{"formula": "HfZrTiTe6 (hafnium zirconium titanium telluride)", "sg": "P312", "xc": "r2SCAN+D3(BJ)", "remark": "without LO-TO splitting", "highest zone-center phonon [cm⁻¹]": 229}
{"formula": "C38-type MnAlGe", "xc": "DFT-r2SCAN", "volume [Å³ per atom]": 14.8, "lab value": "volume = 15.15 Å³/atom (diffraction)"}
{"formula": "chalcopyrite-type ZnSnP2", "xc": "PET-OMat-S (machine-learned potential)", "remark": "without LO-TO splitting", "highest zone-center phonon [cm⁻¹]": 342}
{"formula": "NbSnS2Se2", "sg": "P-6m2", "case": "at 2 gigapascals", "xc": "HSE06+D3(BJ)", "density of states within about 0.2 eV of the Fermi level [states/eV per atom]": 0.414}
{"formula": "LiMoOsAl", "sg": "F-43m", "xc": "DFT-PBEsol", "lowest optical phonon at the zone centre (negative if imaginary) [cm⁻¹]": 190.5}
{"formula": "GaSiO3", "sg": "P-31m", "case": "+1.5% [0001]/[11-20] shear strain", "xc": "BEEF-vdW", "energy relative to the unstrained cell [meV/atom]": 0.383, "shear stress [GPa]": 0.654}
{"formula": "MgHg2ZnTe4 (magnesium mercury zinc telluride)", "sg": "P-4m2", "xc": "DFT (LDA)", "shear modulus (Hill average) [GPa]": 15.73, "Young's modulus (Hill average) [GPa]": 42.40, "elastic constant C11 [GPa]": 73.25, "elastic constant C12 [GPa]": 27.01, "elastic constant C13 [GPa]": 39.78}
{"formula": "YNaSSe", "sg": "Cmmm", "xc": "DD-r2SCANH", "computed smallest direct gap [eV]": 3.153}
{"formula": "KHg2InSe4 (potassium mercury indium selenide)", "sg": "I222", "xc": "DFT-r2SCAN", "formation energy [eV per atom]": -0.69}
{"formula": "TbRu2B2 (terbium ruthenium boride)", "sg": "I4/mmm", "case": "under uniaxial strain of -1.5% in the [110] direction", "xc": "DFT-r2SCAN", "magnetic moment [μB per atom]": 1.24}
{"formula": "Cs2SeCl4Br2", "sg": "I4/mmm", "case": "ε_biax = -1.5% in the (001) plane", "xc": "DFT-r2SCAN", "remark": "without LO-TO splitting", "highest zone-center phonon [cm⁻¹]": 261}
{"formula": "PbSi3CGe3", "sg": "Amm2", "case": "ε_biax = +2.25% in the (010) plane", "xc": "DFT-r2SCAN", "longest distance from Si to its first shell of neighbours [Å]": 2.180, "strain normal to the (010) plane [%]": -1.665}
{"formula": "InB3As2Sb2", "sg": "R3m", "xc": "PET-MAD-S 1.6 (machine-learned potential)", "elastic constant C44 [GPa]": 41.23, "Poisson's ratio (Hill average)": 0.250, "Vickers hardness (empirical estimate) [GPa]": 7.964, "longitudinal speed of sound in a polycrystal [km/s]": 5.195, "transverse speed of sound in a polycrystal [km/s]": 3.001, "elastic Debye temperature [K]": 370.7}
{"formula": "La-Rh-Pt compound La2Rh3Pt", "sg": "R-3m", "xc": "DFT-PBEsol", "phonon-limited resistivity at 300 K [μΩ cm]": 38.1}
{"formula": "Pd-Ni-Sn compound PdNiSn4", "sg": "P4/mmm", "xc": "MACE-MPA-0 (machine-learned potential)", "elastic constant C44 [GPa]": 14.42, "Poisson's ratio (Hill average)": 0.371, "longitudinal speed of sound in a polycrystal [km/s]": 3.646, "transverse speed of sound in a polycrystal [km/s]": 1.649, "elastic Debye temperature [K]": 196.2}
{"formula": "LaY2NC2", "sg": "P-3m1", "case": "+2% biaxial (0001) strain at constant perpendicular cell length", "xc": "r2SCAN-L", "density of states within about 0.2 eV of the Fermi level [states/eV per atom]": 1.058, "energy relative to the unstrained cell [meV/atom]": 10.93, "mean in-plane stress, positive in tension [GPa]": 5.318}
{"formula": "K2SnHfTeSe3", "sg": "Pm", "xc": "DFT-HSE06", "computed band gap [eV]": 0.75}
{"formula": "InO (indium oxide)", "sg": "I4/mmm", "xc": "DFT-r2SCAN", "lattice constant a [Å]": 3.923, "lattice constant c [Å]": 9.514, "density [g/cm³]": 5.935, "mean distance to the nearest neighbour [Å]": 2.198, "shortest distance from In to its first shell of neighbours [Å]": 2.198, "longest distance from In to its first shell of neighbours [Å]": 2.198}
{"formula": "Sr2TiPtO6 (strontium titanium platinum oxide)", "sg": "I4/m", "xc": "DFT-PBEsol", "volume [Å³ per atom]": 11.9}
{"formula": "full-Heusler NbNi2Ga", "xc": "HSEsol", "computed band gap [eV]": 0.00, "lab value": "band gap = 0 eV (Heusler, a metal, no gap)"}
{"formula": "MnCoSi2 (manganese cobalt silicide)", "sg": "P4/mmm", "xc": "optPBE-vdW", "volume [Å³ per atom]": 10.9}
{"formula": "CaGe (calcium germanide)", "sg": "Cmcm", "case": "ε_biax = -3% in the (001) plane", "xc": "MACE-MPA-0 (machine-learned potential)", "lowest optical phonon at the zone centre (negative if imaginary) [cm⁻¹]": 90.18}
{"formula": "Ti2NSb", "sg": "R3m", "xc": "r2SCAN+SOC", "formation energy [eV per atom]": -1.12}
{"formula": "Sc-Ag-In compound Sc2AgIn", "sg": "P4/mmm", "case": "at 1 gigapascals", "xc": "HSE03", "computed band gap [eV]": 0.00}